How well do first-principles methods describe K3BP2 (C2/c)?

Volume: calculated: PBE 29.67 Å³/atom; vdW-DF 30.11 Å³/atom; HSE06+D3 27.03 Å³/atom; PET-OMat-S+D3(BJ) (machine-learned potential) 27.9 Å³/atom; r²SCAN+D3(BJ)-ATM 28.27 Å³/atom; WC 28.02 Å³/atom; MACE-MPA-0 (machine-learned potential) 29.02 Å³/atom; r²SCAN+rVV10 28.32 Å³/atom; BEEF-vdW 30.16 Å³/atom; MACE-MPA-0+D3(BJ) (machine-learned potential) 27.29 Å³/atom; PBEsol 28.09 Å³/atom; r2SCAN 28.97 Å³/atom; HSE06 29.31 Å³/atom | measured: 29.20 Å³/atom (diffraction)